| formula | symmetry | case | experimental value | theory | remark | highest zone-center phonon frequency [cm-1] |
|---|---|---|---|---|---|---|
| NaIrS2 | R-3m | - | - | GGA-PBEsol | without LO-TO splitting | 343 |
| Al3RhTi2 | P3m1 | - | - | r²SCAN | without LO-TO splitting | 349 |
| AuMoZr2 | Fm-3m | - | - | LDA | without LO-TO splitting | 193 |
| Li2AlCoO4 | P2/m | - | - | N12 | without LO-TO splitting | 651 |
| Bi4SSe3Te2 | R3m | - | - | MACE-MPA-0+D3(BJ) (machine-learned potential) | without LO-TO splitting | 230 |
| RhV | P2/m | +2% biaxial strain in the (001) plane, other dimensions held | - | PET-OMat-S (machine-learned potential) | without LO-TO splitting | 265 |
| strontium aluminum tantalate (Sr2AlTaO6) | I4/m | - | - | PET-MAD-S 1.6 (machine-learned potential) | without LO-TO splitting | 862 |
| WZ gallium arsenide | - | +4.5% shear strain between [0001] and [11-20] | GaAs (P63mc): highest zone-centre phonon 267 cm⁻¹ (nanostructure, Raman scattering at room temperature) | GGA-PBEsol | without LO-TO splitting | 264 |
| C2Si3Ge5 | R3m | - | - | GGA-PBEsol | without LO-TO splitting | 636 |
| Au2GeSe3 | Cc | - | - | GGA-PBEsol | without LO-TO splitting | 274 |
| CdLiNaO2 | C2/m | +0.75% biaxial strain in the (001) plane | - | MACE-MPA-0 (machine-learned potential) | without LO-TO splitting | 516 |
| R-niobium pentoxide | - | - | highest zone-centre phonon 995 cm⁻¹ (N, 298 K) | GGA-PBEsol | without LO-TO splitting | 813 |
| Pt2HfSr | P4/mmm | - | - | GGA-PBEsol | without LO-TO splitting | 157 |
| V2Pd2C | R-3m | - | - | HSE06 | without LO-TO splitting | 732 |
| Mg2SiO4 | Fd-3m | -3.6% biaxial strain in the (001) plane, other dimensions held | unstrained Mg2SiO4 (Fd-3m): highest zone-centre phonon 834 cm⁻¹ (Raman) | GGA-PBEsol | without LO-TO splitting | 884 |
| α-titanium | P63/mmc | -0.5% uniaxial strain along [11-20] | - | AM05 | without LO-TO splitting | 193 |